Hf1 N3 Nb1 V1 (P312) / HISS / V/N 10.8 Å3/atom
VNO2F6 (Cmmm), at 1 GPa / optPBE-vdW / V/N 12.2 Å3/atom
Cd1 Cu2 Ge1 Se1 Te3 (Cm), under biaxial strain of +1.5% in the (001) plane / MACE-MPA-0 (machine-learned potential) / V/N 28.6 Å3/atom
Ca1 F1 H1 O1 (R3m), under biaxial strain of +0.8% in the (0001) plane / SevenNet-l3i5 (machine-learned potential) / V/N 14.1 Å3/atom
Ag2CoAl3 (P4/mmm) / r2SCAN meta-GGA / V/N 14.5 Å3/atom
Al2 Li1 Pd1 (Fm3̄m) / DFT (PBEsol) / V/N 13.8 Å3/atom; vs experiment: volume 13.81 Å³/atom (diffraction)
Na2LaBiS4 (P2/m) / PET-OMat-S (machine-learned potential) / V/N 25.1 Å3/atom
rutile RuO₂, under biaxial strain of +1% in the (110) plane / r2SCAN meta-GGA / V/N 10.5 Å3/atom; vs experiment: unstrained RuO2 (P42/mnm): volume 10.46 Å³/atom (diffraction)
Au4 Bi3 Pb4 Sb1 (P4̄3m) / PET-OMAD-S (machine-learned potential) / V/N 27.7 Å3/atom
HfV2Al2In2 (Imm2) / HSE06 hybrid DFT / V/N 17.3 Å3/atom
Nb2 S1 Se1 Ti2 (Imma) / HSE06+D3(BJ) / V/N 16.2 Å3/atom
Pt1 Rh1 Ti1 (P6₃/mmc) / revTPSS / V/N 14.5 Å3/atom
In1 Li1 Se2 (P4̄m2) / DFT (PBEsol) / V/N 25.6 Å3/atom
litharge (PbO), +0.8% [100] uniaxial strain / r²SCAN+rVV10 / V/N 19.8 Å3/atom; vs experiment: unstrained PbO (P4/nmm): volume 19.83 Å³/atom (295 K, diffraction)
Cs1 H2 P1 (Cm) / DFT (PBEsol) / V/N 20.8 Å3/atom
MgCd2HgSSe3 (Pm) / DFT-LDA / V/N 25.8 Å3/atom
Ge1 Li2 Mg1 Te4 (I4̄) / PBEsol0 / V/N 30.4 Å3/atom
Zr3Bi (P63/mmc) / PET-OMat-S (machine-learned potential) / V/N 23.1 Å3/atom
Hf2InC (R-3m) / r2SCAN meta-GGA / V/N 17.6 Å3/atom
B1 Te1 Zr2 (P6₃/mmc) / HSE06 hybrid DFT / V/N 19.1 Å3/atom
In2 Te5 (I4/m) / MACE-MPA-0 (machine-learned potential) / V/N 36.8 Å3/atom; vs experiment: In2 Te5 (C2/c): volume 35.19 Å³/atom (diffraction)
F6 Nb1 Zn1 (P312) / DFT-LDA / V/N 11.9 Å3/atom
Al1 As4 In4 Sb1 (R3m) / vdW-DF3-opt1 / V/N 28.6 Å3/atom
Cs3RbTe4 (Pm) / PET-OMAD-S (machine-learned potential) / V/N 41.4 Å3/atom